[BEEF-vdW] Hf2AlN3 (Immm), on the lattice of Hf2ZrN3: calculated band gap = 0.00 eV
[EAM (force field)] ZrTiFeAl3 (R3m) (remark: doubtful: it relaxed to a cell whose proportions differ from the given one's by over 8%): lowest q = 0 optical phonon frequency ν_opt (minus sign if imaginary) = 18.89 1/cm
[DFT-LDA] TiTe (I41md), on the lattice of HfTe (remark: without LO-TO splitting): highest Γ-point phonon frequency = 221 1/cm
[HSE] stannite CuZn2InS4 (I-42m), +2.4% uniaxial strain along [110], other dimensions held: calculated direct band gap = 1.942 eV, total energy per atom referenced to zero strain = 4.337 meV/atom, σ (uniaxial, tension positive) = 2.741 GPa
[RPA@r2SCAN] InB2P3 (P3m1): formation enthalpy = -0.09 eV per atom
[HSE] BaS2 (I4/mcm), +0.5% biaxial strain in the (001) plane: calculated band gap = 2.31 eV; vs measured: BaS2 (C2/c): band gap = 2.72 eV (nanostructure, diffuse reflectance)
[r²SCAN] MgInBr2Cl (P4/mmm), +2% uniaxial strain along [110]: lowest q = 0 optical phonon frequency ν_opt (minus sign if imaginary) = -32.24 1/cm
[DFT-LDA] litharge (PbO), -3% uniaxial strain along [001]: total energy per atom referenced to zero strain = 1.122 meV/atom, σ (uniaxial, tension positive) = -0.659 GPa